{"compound": "Bi4Se3", "space_group": "R-3m", "observed": "volume 30.08 Å³/atom (diffraction)", "method": "PET-OMAD-S (machine-learned potential)", "volume per atom [Å³ per atom]": 30}
{"compound": "tetragonal monostrontium ruthenate", "space_group": "I4/mcm", "system": "-1% equibiaxial strain in (001)", "observed": "unstrained SrRuO3 (Pnma): saturation moment per atom 0.32 μB", "method": "PBEsol", "total magnetic moment per atom [Bohr magnetons per atom]": 0.3}
{"compound": "Na3Li2F5", "space_group": "R-3m", "system": "uniaxial strain ε = +4.5% along [0001]", "method": "WC", "hole effective mass (harmonic mean over directions) [mₑ]": 2.737}
{"compound": "orthorhombic perovskite sodium metaantimonate", "system": "Pnma symmetry before optimization", "method": "r2SCAN", "formation enthalpy [eV/atom]": -1.8}
{"compound": "tetradymite-type Sb2SeTe2", "space_group": "R-3m", "system": "uniaxial strain ε = +2.4% along [0001]", "observed": "unstrained Sb2SeTe2 (rhombohedral tetradymite-type, R-3m): highest zone-centre phonon 168 cm⁻¹ (300 K, polarised micro-Raman)", "method": "PET-MAD-S 1.6+D3(BJ) (machine-learned potential)", "remark": "without LO-TO splitting", "highest optical phonon frequency at Γ [cm^-1]": 188}
{"compound": "WMn", "space_group": "Cmmm", "method": "PW91", "total magnetic moment per atom [Bohr magnetons per atom]": 0.6}
{"compound": "Cd2TiGeO6", "space_group": "R3", "system": "-2% biaxial strain in the (0001) plane", "method": "PBE", "length of lattice vector a [angstrom]": 5.154, "c-axis lattice parameter [angstrom]": 15.38, "mass density [g/cm³]": 6.214, "mean distance to the closest neighbouring atom [angstrom]": 1.960, "min. Ti–1NN distance [angstrom]": 1.909, "maximum distance from Ti to its first-shell neighbors [angstrom]": 2.045}
{"compound": "6H-carborundum", "space_group": "P6_3mc", "system": "P63mc before relaxation", "observed": "electronic permittivity 6.7 (6H, 300 K), refractive index 2.67 (α, 6H), size of the birefringence 0.043 (6-layer polytype, at 589 nm, Thibault's sodium-light value)", "method": "PBE+D3(BJ)", "mean clamped-ion dielectric constant": 7.091, "orientationally averaged refractive index in the long-wavelength limit": 2.663, "ne − no": 0.045}
{"compound": "trigonal lithium metaniobate", "system": "uniaxial strain ε = -1% along [1-100]", "method": "r²SCAN+D3(BJ)", "remark": "doubtful", "conduction-band effective mass [mₑ]": 1.14}
{"compound": "MgZnO2", "space_group": "P3m1", "system": "uniaxial strain ε = -3% along [0001]", "method": "PBE", "average Poisson strain [%]": 0.955}
{"compound": "Ga2AlP2As", "space_group": "P3m1", "method": "PBE", "remark": "without LO-TO splitting", "highest optical phonon frequency at Γ [cm^-1]": 419}
{"compound": "PtCoNiPdSi8", "space_group": "R3m", "method": "r²SCAN+rVV10", "theoretical E_gap [eV]": 0.0}
{"compound": "TaMo", "space_group": "Cmmm", "system": "lattice fixed to that of WMo", "method": "LDA", "average DOS within approximately ±0.2 eV of the Fermi level [states/eV per atom]": 0.628, "mean Fermi speed [10⁵ m/s]": 7.380}
{"compound": "Si3Ge5", "space_group": "Cm", "system": "+0.5% equibiaxial strain in (001)", "method": "r2SCAN", "maximum distance from Si to its first-shell neighbors [angstrom]": 2.430, "lattice strain perpendicular to the (001) planes [%]": -0.281}
{"compound": "cadmium dichloride (CdCl2)", "space_group": "P-3m1", "observed": "CdCl2 (R-3m): volume 24.94 Å³/atom (diffraction)", "method": "LDA", "volume per atom [Å³ per atom]": 22}
{"compound": "SnCaHf2O6", "space_group": "Amm2", "method": "vdW-DF", "theoretical E_gap [eV]": 3.4}